Ta2Nb3VN6 in P3m1, No. 156 (ordered, space group P3m1, 0% unlike pairs) was studied in PBEsol, where its energy of formation equals -1.34 eV per atom.
FeCo2Pd in C2/m was studied in PBEsol, where its density of states within about 0.2 eV of the Fermi level equals 1.087 states/eV per atom, its mean Fermi velocity equals 2.745 10⁵ m/s, its spin polarisation near the Fermi level equals -74.97 % and its largest spin moment on one atom equals 2.752 μB.
CuInAl in Amm2, No. 38 (uniaxially strained by +1% along [100]) was studied in PBE, where its calculated band gap equals 0.00 eV.
Within optB88-vdW, RuIr in Pm-3m, No. 221 is found to have a density of states within about 0.2 eV of the Fermi level of 1.971 states/eV per atom, a mean Fermi velocity of 3.140 10⁵ m/s, a spin polarisation near the Fermi level of 6.30 % and a largest spin moment on one atom of 0.453 μB.
CdSnCuO3 in Pmm2, No. 25 was studied in r2SCAN, where its density equals 5.359 g/cm³, its mean distance to the nearest neighbour equals 1.985 Å, its lattice constant a equals 3.916 Å, its lattice constant b equals 10.90 Å, its lattice constant c equals 4.975 Å and its mean distance from the Cu site to its 4 nearest neighbours equals 1.927 Å.
MgHfSi2O7 in C2 was studied in PBE, where its lattice constant a equals 6.578 Å, its lattice constant b equals 8.512 Å, its lattice constant c equals 4.761 Å, its density equals 4.757 g/cm³, its mean distance to the nearest neighbour equals 1.717 Å and its β of the conventional cell equals 103.7 °.
Within PBE0@PBE, ordered In0.75Al0.25P0.5As0.5 in Pmm2, No. 25 (Pm ordered phase) is found to have a calculated band gap of 1.94 eV.
tin dioxide in P42/nmc, No. 137 was studied in SevenNet-l3i5+D3(BJ) (machine-learned potential) (remark: doubtful: the cell is unstable against strain in DFT), where its elastic constant C11 equals 259.2 GPa, its elastic constant C12 equals 244.5 GPa, its elastic constant C13 equals 66.67 GPa, its elastic constant C33 equals 190.2 GPa and its elastic constant C44 equals -33.48 GPa.
Within rev-vdW-DF2, lead metastannate in P4mm, No. 99 (at the lattice parameters of PbTiO3) is found to have a hole mass (harmonic mean over directions) of 0.686 m_e.
Within PBE, ordered Ga0.25Al0.75N in P-43m, No. 215 (-1% isotropic strain within the (001) plane) (remark: without LO-TO splitting) is found to have a top optical phonon of 703 cm⁻¹.
Within LDA, cubic cesium germanium bromide in Pm-3m, No. 221 is found to have a bulk modulus of 31 GPa.
MnRuCo2Sn2 in P-3m1 was studied in PET-OMat-S (machine-learned potential), where its elastic constant C44 equals 56.59 GPa.
ordered AlP0.25Sb0.25As0.5 in I-4, No. 82 (+1.6% isotropic strain within the (110) plane) was studied in r2SCAN, where its lattice constant a equals 5.772 Å, its lattice constant c equals 11.67 Å, its density equals 3.508 g/cm³, its mean distance to the nearest neighbour equals 2.463 Å, its shortest distance from Sb to its first shell of neighbours equals 2.630 Å and its longest distance from Sb to its first shell of neighbours equals 2.648 Å.
Al3PSb2 in P3m1, No. 156 was studied in PBE, where its volume equals 27.0 Å³ per atom.
HfZr2CN2 in P3m1 was studied in r2SCAN, where its density of states within about 0.2 eV of the Fermi level equals 0.278 states/eV per atom.
As measured, unstrained TaNO (P21/c) has an optical gap of 2.4 eV (at an unstated temperature, by diffuse reflectance). baddeleyite-type TaNO (uniaxially strained by -2.4% along [001]) was studied in PBE, where its calculated band gap equals 1.89 eV.
Within r2SCAN, LiAg2 in P-62m, No. 189 (remark: doubtful: the k-mesh, or the interpolation on it, may be too coarse) is found to have a density of states within about 0.2 eV of the Fermi level of 0.234 states/eV per atom.
Experiment gives ZrSe2 (P-3m1) a band gap of 1.2 eV (1T). 1T-ZrSe2 in P-3m1 was studied in HSE06, where its calculated band gap equals 0.84 eV.
As measured, ZnO (hexagonal, P63mc) has a band gap of 3.35 eV. Within HSE06@PBE, B1 zinc oxide is found to have a calculated smallest direct gap of 3.669 eV.
Mo2Co in Fm-3m, No. 225 was studied in LAK, where its volume equals 16.1 Å³ per atom.
Within SevenNet-0 (machine-learned potential), sodium calcium orthosilicate in I-42m, No. 121 is found to have an energy of formation of -2.45 eV per atom.
RbCdScN2 in P-4m2, No. 115 was studied in LDA (remark: without LO-TO splitting), where its top optical phonon equals 534 cm⁻¹.
Within r2SCAN+D3(BJ), H12CuSnN2O6 in P-1, No. 2 (+3% isotropic strain within the (100) plane) is found to have a longest distance from Sn to its first shell of neighbours of 2.107 Å and a strain normal to the (100) plane of -1.286 %.
When unstrained CoCl2 (rhombohedral, R-3m) is measured, the ordered moment is 3.1 μB (for Co, neutron diffraction). CdCl2-type cobalt chloride (-2.25% isotropic strain within the (0001) plane) was studied in LDA, where its largest spin moment on one atom equals 2.397 μB.